compound & symmetry & case & theory & remark & result & expt. \\
\hline
monoclinic CuCoP$_2$O$_7$ & C2 & at p = 16 GPa & SevenNet-0 (machine-learned potential) & - & cell volume per atom 9.7 Å^3/atom & CuCoP2O7 (P1) at ambient pressure: volume 10.79 Å³/atom (293 K, diffraction) \\
orthorhombic NaHg$_2$GaS$_4$ & Ama2 & - & HSE12s & - & theoretical VBM–CBM gap 1.57 eV & - \\
tetragonal ZnTiN$_2$ & I$\bar{4}$2d & - & GGA-PBEsol & - & lowest optical-branch frequency at the BZ center (negative for an imaginary mode) 151.6 cm⁻¹; orientationally averaged electronic relative permittivity ε$_r$,∞ 8.168; polarization-averaged long-wavelength refractive index 2.858; birefringence (n$_e$ − n$_o$) 0.099 & - \\
monoclinic Ti$_2$HfMoC$_4$ & C2/m & -0.75% biaxial strain parallel to (001) & r²SCAN & - & cell volume per atom 10.6 Å^3/atom & - \\
tetragonal Cu$_2$MnHfS$_4$ & I$\bar{4}$2m & -1% biaxial strain parallel to (010) & PBEsol+DMFT & - & maximum PM-phase persistent d-shell moment 4.755 μ_B; largest instantaneous d-shell moment m$_{inst}$ 4.782 μ_B & - \\
cubic NaBaCoH$_6$ & F$\bar{4}$3m & under +2.25% shear between [110] and [001] & vdW-DF2 & doubtful & average electron effective mass 0.98 m_e & - \\
tetragonal Ga$_2$Mg$_5$Bi & I4/mmm & +1.6% biaxial strain parallel to (001) & WC & - & DOS within ~0.2 eV of E$_F$ 0.415 states/eV per atom & - \\
monoclinic TaPdTe$_4$ & Cm & +0.5% biaxial strain parallel to (100) & DFT-LDA & - & DOS within ~0.2 eV of E$_F$ 0.556 states/eV per atom & - \\
rhombohedral Ni$_3$InSnS$_2$ & R$\bar{3}$m & +0.75% biaxial strain parallel to (0001) & PBEsol+DMFT & - & maximum PM-phase persistent d-shell moment 0.053 μ_B; largest instantaneous d-shell moment m$_{inst}$ 0.983 μ_B; quasiparticle mass enhancement 1.222 & - \\
tetragonal Sc$_4$ZrHg & P4/mmm & - & GGA-PBEsol & - & DOS within ~0.2 eV of E$_F$ 1.463 states/eV per atom; shear modulus (VRH average) 33.66 GPa; VRH-averaged elastic modulus E 86.80 GPa; elastic stiffness c11 113.8 GPa; elastic stiffness c12 28.54 GPa; elastic stiffness c13 59.97 GPa & - \\
Y$_2$Mo$_2$O$_7$ pyrochlore & - & - & PBEsol+DMFT & - & maximum PM-phase persistent d-shell moment 1.677 μ_B; largest instantaneous d-shell moment m$_{inst}$ 2.149 μ_B; quasiparticle mass enhancement 4.215 & - \\
orthorhombic NiReS$_4$ & Cmmm & - & r²SCAN & - & DOS within ~0.2 eV of E$_F$ 0.640 states/eV per atom & - \\
Y2BiO2 & I4/mmm & at 7.5 GPa & HLE17 & - & theoretical VBM–CBM gap 0.00 eV & Y2BiO2 (I4/mmm) at ambient pressure: band gap 0 eV (a metal, no gap) \\
orthorhombic In$_2$Al$_2$PAs$_3$ & Cmmm & - & r2SCAN+rVV10 & doubtful & absorption index k at 589 nm 1.159 & - \\
orthorhombic Au$_2$SiS$_2$Se & Imm2 & - & PET-OMAD-S (machine-learned potential) & - & lowest optical-branch frequency at the BZ center (negative for an imaginary mode) 21.83 cm⁻¹ & - \\
tetragonal Nb$_5$Cu$_2$ & I4/mmm & - & MACE-MPA-0 (machine-learned potential) & - & bulk modulus B$_0$ 173 GPa & - \\
monoclinic InNbP$_2$O$_8$ & C2/m & at p = 6 GPa & HSE06+BSE & - & electron–hole binding energy of the lowest direct excitonic state 0.662 eV; lowest bright exciton energy 1.364 eV & - \\
tetragonal TiMoPt$_4$Ag$_2$ & P$\bar{4}$m2 & - & DFT-LDA & doubtful: it includes the strain energy of another functional's geometry & formation enthalpy -0.11 eV/atom & - \\
orthorhombic SnO & Cmce & at p = 6 GPa & HSE06+D3 & - & first-shell Sn bond distance (max.) 2.368 angstrom; relative change in volume ΔV/V$_0$ -14.14 % & - \\
trigonal BaPb$_2$Te$_3$ & P$\bar{3}$m1 & -1% biaxial strain parallel to (0001) & DFT-LDA & - & onset of the high-absorption region (α ≥ 10/μm) 1.800 eV; reflectance (589 nm) 53.48 %; refractive index at a wavelength of 589 nm 5.954; absorption index k at 589 nm 1.685; refractive index at a wavelength of 193 nm 1.390; absorption index k at 193 nm 1.324 & - \\
scheelite-type PbWO$_4$ & - & ε_[001] = -0.5%, uniaxial & HSE & - & theoretical direct band gap 4.626 eV; total energy per atom referenced to zero strain -0.119 meV per atom; uniaxial tensile stress (negative in compression) -0.345 GPa & unstrained PbWO4 (I41/a): optical gap 4.3 eV (exciton peak from polarized reflectivity) \\
orthorhombic Mg$_5$Ag$_3$ & Cmmm & - & MACE-MPA-0 (machine-learned potential) & - & cell volume per atom 19.4 Å^3/atom & - \\
V4CoNi3Si4 & Pmm2 & at 8 GPa & SevenNet-0 (machine-learned potential) & - & cell volume per atom 13.2 Å^3/atom & - \\
Ag2Al & Cmmm & +0.5% uniaxial strain along [010] & SevenNet-l3i5 (machine-learned potential) & - & cell volume per atom 17.2 Å^3/atom & - \\